cubic LaYAgZn (space group F4̄3m) was studied in GGA-PBEsol (remark: without LO-TO splitting), where its top zone-centre optical mode equals 128 cm-1.
triclinic WSCl₄ (space group P1̄) (at 1 GPa) was studied in rVV10 (remark: without LO-TO splitting), where its top zone-centre optical mode equals 541 cm-1.
trigonal HfZrSe₂Te₂ (space group P3̄m1) (+1% biaxial strain in the (0001) plane) was studied in rVV10 (remark: without LO-TO splitting), where its top zone-centre optical mode equals 212 cm-1.
Within GGA-PBEsol, monoclinic CsRbK₂I₄ (space group P2/m) (remark: without LO-TO splitting) is found to have a top zone-centre optical mode of 112 cm-1.
Ga2SeTe2 (space group R-3m) was studied in optB88-vdW (remark: without LO-TO splitting), where its top zone-centre optical mode equals 165 cm-1.
Within rVV10, monoclinic Ga₂In₂Te₅Se (space group Cm) (remark: without LO-TO splitting) is found to have a top zone-centre optical mode of 227 cm-1.
Within r²SCAN, rhombohedral Cd₂Mg₃S₃Se₂ (space group R3m) (remark: without LO-TO splitting) is found to have a top zone-centre optical mode of 371 cm-1.
Within GGA-PBEsol, monoclinic Ag₂BiAsO₆ (space group C2) (+2.4% uniaxial strain along [100], other dimensions held) (remark: without LO-TO splitting) is found to have a top zone-centre optical mode of 599 cm-1.
Within BEEF-vdW, B19 MoRh (+2.4% uniaxial strain along [010]) (remark: without LO-TO splitting) is found to have a top zone-centre optical mode of 211 cm-1.
tetragonal CaIrSn (space group P4/nmm) was studied in r²SCAN (remark: without LO-TO splitting), where its top zone-centre optical mode equals 208 cm-1.
Within r²SCAN, tetragonal BeCdPb₂Bi₄ (space group I4̄) (remark: without LO-TO splitting) is found to have a top zone-centre optical mode of 414 cm-1.
rhombohedral KFeF₆ (space group R3̄m) was studied in B3LYP (remark: without LO-TO splitting), where its top zone-centre optical mode equals 666 cm-1.
tetragonal Co₂RhAl (space group P4/mmm) was studied in GGA-PBEsol (remark: without LO-TO splitting), where its top zone-centre optical mode equals 352 cm-1.
tetragonal In₂PdNi (space group P4/mmm) was studied in HSE (remark: without LO-TO splitting), where its top zone-centre optical mode equals 188 cm-1.
Within GGA-PBEsol, rhombohedral RbYIn₂F₆ (space group R3) (at 1.5 GPa) (remark: without LO-TO splitting) is found to have a top zone-centre optical mode of 450 cm-1.
Ga2PN (space group P4/mmm) (-1.2% biaxial strain in the (001) plane) was studied in PET-OMAD-S (machine-learned potential) (remark: without LO-TO splitting), where its top zone-centre optical mode equals 385 cm-1.
Ba3Mg3AsP2H3 (space group R3) was studied in MACE-MPA-0 (machine-learned potential) (remark: without LO-TO splitting), where its top zone-centre optical mode equals 883 cm-1.
Within rev-vdW-DF2, trigonal SbSeI (space group P3m1) (remark: without LO-TO splitting) is found to have a top zone-centre optical mode of 193 cm-1. As measured, SbSeI (Pnma) has a highest zone-centre phonon of 207 cm⁻¹ (film, Raman).
Within HISS, tetragonal Mg₂AgAlSe₄ (space group I4̄2m) (remark: without LO-TO splitting) is found to have a top zone-centre optical mode of 368 cm-1.
Within HSE, monoclinic LaHS₂ (space group P2₁/m) (remark: without LO-TO splitting) is found to have a top zone-centre optical mode of 2708 cm-1.
orthorhombic Pt₂AuZn (space group Pmm2) was studied in GGA-PBEsol (remark: without LO-TO splitting), where its top zone-centre optical mode equals 185 cm-1.
AuGeAs (space group P3m1) was studied in WC (remark: without LO-TO splitting), where its top zone-centre optical mode equals 161 cm-1.
rhombohedral SrIrF₆ (space group R3̄) was studied in GGA-PBEsol (remark: without LO-TO splitting), where its top zone-centre optical mode equals 632 cm-1.
rhombohedral Mg₂Zn₂SSe₃ (space group R3m) was studied in MACE-MPA-0 (machine-learned potential) (remark: without LO-TO splitting), where its top zone-centre optical mode equals 355 cm-1.
orthorhombic Cd₃ZnTe₄ (space group Amm2) (+3% uniaxial strain along [100], other dimensions held) was studied in PBE0-1/3 (remark: without LO-TO splitting), where its top zone-centre optical mode equals 157 cm-1.
rhombohedral Hf₂V₃Co (space group R3̄m) was studied in optPBE-vdW (remark: without LO-TO splitting), where its top zone-centre optical mode equals 319 cm-1.
monoclinic CdAsP (space group C2) was studied in PET-MAD-S 1.6 (machine-learned potential) (remark: without LO-TO splitting), where its top zone-centre optical mode equals 415 cm-1.
orthorhombic TaW₃Mo₄ (space group Pmmm) (+0.75% biaxial strain in the (100) plane) was studied in r²SCAN (remark: without LO-TO splitting), where its top zone-centre optical mode equals 261 cm-1.
alpha-TiCr₂ (+2.25% shear strain between [001] and [110]) was studied in PET-OMat-S (machine-learned potential) (remark: without LO-TO splitting), where its top zone-centre optical mode equals 414 cm-1.
monoclinic RbICl (space group Cm) was studied in GGA-PBEsol (remark: without LO-TO splitting), where its top zone-centre optical mode equals 272 cm-1.
monoclinic Rb₂InAlS₄ (space group P2/m) was studied in SevenNet-l3i5 (machine-learned potential) (remark: without LO-TO splitting), where its top zone-centre optical mode equals 293 cm-1.
Within PET-OMAD-S (machine-learned potential), rhombohedral Sb (+3% biaxial strain in the (10-10) plane) (remark: without LO-TO splitting) is found to have a top zone-centre optical mode of 141 cm-1. In the lab, unstrained Sb (rhombohedral beta-phase (grey arsenic type), R-3m) shows a highest zone-centre phonon of 149.2 cm⁻¹ (Raman spectroscopy).